| crystal | symmetry | system | measured | functional | remark | result |
|---|---|---|---|---|---|---|
| Sn3Se2Te | P-3m1 | +0.75% biaxial strain in the (0001) plane | - | DFT-PBEsol | - | relative change in the (0001) interplanar spacing -0.838 % |
| alpha-sodium alanate | - | biaxial ε∥ = -4.5%, (001) plane | - | GW (G0W0 from PBE) | - | calculated energy gap 6.78 eV |
| rhombohedral ordered AlP₀.₂As₀.₈ | #160 | biaxial ε∥ = -1%, (0001) plane | - | revTPSS | - | calculated energy gap 1.31 eV |
| Heusler Co₂MnGe | - | - | formation enthalpy -126.4 kJ/mol, or -0.3275 eV/atom (powder, 298 K, high-temperature direct synthesis calorimetry) | SevenNet-l3i5 (machine-learned potential) | - | formation energy -0.28 eV atom⁻¹ |
| trigonal YIn₂N₃ | #164 | - | - | DFT-PBE | - | electron effective mass m* 0.12 m_0 |
| α-ferric oxide | - | (0001) biaxial strain, ε∥ = +4.5%, ε⊥ = 0 | - | DFT-r2SCAN | - | E_strained − E_unstrained 58.73 meV/atom; average in-plane stress (tensile positive) 19.26 GPa |
| trigonal CdMn₃Te₄ | #164 | spin-unpolarized | - | DFT-r2SCAN | - | average DOS within approximately ±0.4 eV of the Fermi level 0.668 states/eV per atom |
| tetragonal ordered Cd₀.₅Zn₀.₅S | #115 | - | - | WC | - | energy relative to the P3m1 phase -15.85 meV/atom |
| monoclinic Pt₃NiGeSi₃ | #6 | at 5 GPa | - | DFT-PBEsol | - | average DOS within approximately ±0.2 eV of the Fermi level 0.269 states/eV per atom |
| YSc3InN5 | R3m | +2.25% shear strain between [1-100] and [0001] | - | DFT-PBEsol | - | mean nearest-neighbour (NN) spacing 2.250 angstrom; minimum distance from In to its nearest neighbors 2.261 angstrom; distance from indium to the furthest atom in its first coordination sphere 2.355 angstrom |
| zinc-blende indium arsenide | - | under uniaxial strain of -1% in the [111] direction | unstrained InAs (F-43m): volume 27.79 Å³/atom (diffraction) | DFT-PBE | - | cell volume per atom 29.7 Å3/atom |
| tetragonal ordered Hf₀.₅Ti₀.₅C | #123 | - | - | DFT-PBE | - | average DOS within approximately ±0.2 eV of the Fermi level 0.149 states/eV per atom; Voigt–Reuss–Hill shear modulus 176.1 GPa; modulus of elasticity (Hill average) 424.7 GPa; C11 471.1 GPa; C12 142.9 GPa; C13 105.7 GPa |
| HfSSe | P3m1 | - | - | DFT (LDA) | - | calculated energy gap 0.31 eV |
| InGa2BSb4 | P3m1 | - | - | DFT-PBE | - | C44 23.54 GPa; Hill-averaged Poisson ratio 0.265; empirical Vickers hardness estimate 3.912 GPa; polycrystalline longitudinal sound velocity 3.845 km s⁻¹; shear sound speed (polycrystalline) 2.173 km s⁻¹; θD from elastic constants 235.7 K |
| NaCl-type tin selenide | - | under uniaxial strain of +1.5% in the [001] direction | unstrained SnSe (layered orthorhombic, Pnma): band gap 0.86 eV (298 K) | DFT-HSE06 | - | calculated energy gap 0.24 eV |
| rhombohedral PbCdTe₂ | #166 | biaxial ε∥ = +0.5%, (0001) plane | - | PET-OMat-S (machine-learned potential) | - | E_strained − E_unstrained 0.308 meV/atom; average in-plane stress (tensile positive) 0.325 GPa |
| InAuO | P4/mmm | - | - | DFT-PBEsol | doubtful: the cell is unstable against strain in DFT | C11 95.28 GPa; C12 116.3 GPa; C13 89.85 GPa; C33 107.7 GPa; C44 -5.60 GPa |
| trigonal Ta₆CN₂ | #149 | biaxial ε∥ = +0.8%, (10-10) plane | - | BLYP | - | calculated energy gap 0.00 eV |
| monoclinic ordered In₀.₇₅Ga₀.₂₅As | #8 | - | - | DFT-PBE | without LO-TO splitting | maximum zone-center phonon frequency (no LO-TO splitting) 220 cm^-1 |
| rhombohedral Ba₂LaTaO₆ | #148 | - | - | RPBE | - | cell volume per atom 17.0 Å3/atom |
| trigonal YGaAl₂N₄ | #156 | - | - | DFT-PBE | - | theoretical density 4.397 g cm⁻³; mean nearest-neighbour (NN) spacing 1.961 angstrom; a-axis lattice constant 3.301 angstrom; c-axis lattice parameter 10.75 angstrom; ⟨dNN⟩ (Y site, 4-fold coordination) 2.183 angstrom |
| tetragonal Ag₃Ni₃Sn₂ | #99 | - | - | revPBE | - | average DOS within approximately ±0.2 eV of the Fermi level 0.620 states/eV per atom |
| CuGaO2 | Pna21 | -1.5% biaxial strain in the (100) plane | unstrained CuGaO2 (Pna21): band gap 1.47 eV (powder, diffuse reflectance absorption edge) | DFT-PBE | - | calculated smallest direct gap 0.226 eV |
| monoclinic YScB₄N₆ | #8 | - | - | PET-OMAD-S (machine-learned potential) | without LO-TO splitting | maximum zone-center phonon frequency (no LO-TO splitting) 1067 cm^-1 |